First-principles data

| Crystal | Space group | Case | Method | Result | experiment |
|---|---|---|---|---|---|
| Pb$_{3}$C$_{2}$Ge | P3m1 | B on the C site ($\mathrm{B_{C}}$) (site 2 of 2), x_B = 12.5% | PBE+D3 | density of states within about 0.4 eV of the Fermi level 0.195 states/eV per atom | - |
| B2 FeCo | Pm-3m | - | DFT-PBE | lattice constant a 2.847 Å; density 8.257 g/cm³; mean distance to the nearest neighbour 2.466 Å; shortest distance between two atoms 2.466 Å | a = 2.857 Å (diffraction), density = 8.23 g/cm³ (wairauite, calculated from X-ray cell) |
| IrCo$_{4}$ | C2/m | - | DFT-PBE | lattice constant a 8.461 Å; lattice constant b 2.583 Å; lattice constant c 6.233 Å; density 12.11 g/cm³; mean distance to the nearest neighbour 2.482 Å; β of the conventional cell 120.5 ° | - |
| SnSi$_{2}$ | Cm | neutral Si vacancy ($\mathrm{V_{Si}}$) (next to 2 Si and 2 Sn), Sn-rich limit, 30-atom supercell | PET-MAD-S 1.6 (machine-learned potential) | formation energy 2.75 eV | - |
| (10$\bar{1}$0)-oriented Pt$_{2}$Al$_{3}$ surface | P$\bar{3}$m1 | 7.3 Å thick film | vdW-DF-cx | density of states within about 0.2 eV of the Fermi level 0.264 states/eV per atom | - |
| Cs$_{4}$I$_{3}$Br | Im$\bar{3}$m | neutral O interstitial defect ($\mathrm{O_{i}}$), 32-atom simulation cell | PBE+D3 | theoretical widest gap near the Fermi level 2.668 eV; theoretical gap between filled and empty levels 2.668 eV | - |
| (100)-oriented Cd$_{4}$ZnS$_{3}$Se$_{2}$ surface | Imm2 | 4.1 Å thick film | DFT (r2SCAN) | theoretical smallest direct gap 2.558 eV | - |
| In$_{2}$Ga$_{3}$PAs$_{4}$ | Cm | neutral As-on-In antisite ($\mathrm{As_{In}}$) (next to 1 As and 3 P), 30-atom simulation cell | rSCAN | largest spin moment on one atom 0.000 μB | - |